Calculated properties

LaPtI (space group #164) by r²SCAN+rVV10 → magnetic moment 0.00 μB/atom
BaAg2TiSe4 (space group I222) by DFT-r2SCAN → density 5.46 g/cm³, cohesive energy 3.96 eV/atom
NiThO3 (space group Pm-3m) by r²SCAN linear response, Monte Carlo → Néel temperature by linear response 781 K
Be2CrF7 (space group #74) by r²SCAN+U → theoretical band gap 3.33 eV
CsTl2BiBr6 (space group #4) by r²SCAN+rVV10 → density 5.48 g/cm³, cohesive energy 2.81 eV/atom
NaAgP2S6 (space group #1) by DFT-HSE06 → formation energy -0.43 eV/atom
KFeO2 (space group I-42d) by r²SCAN linear response, Monte Carlo → Néel temperature by linear response 983 K [lab value: KFeO2 (Pbca): Néel temperature 1000 K (roughly, by neutron diffraction, on a powder)]
K5Te3 (space group I4/m) by DFT-PBE → volume 39.0 Å³/atom [lab value: volume 37.56 Å³/atom (diffraction)]
TiRuTe (space group #216) by DFT-HSE06 → theoretical band gap 1.67 eV
cobalt manganite (space group #88) by r²SCAN+rVV10 → theoretical band gap 0.05 eV
titanium monohydride (space group #166) by DFT-r2SCAN → volume 10.0 Å³/atom
Rb2Ni3Se4 (space group #70) by DFT-HSE06 → theoretical least direct gap 2.09 eV, density 4.77 g/cm³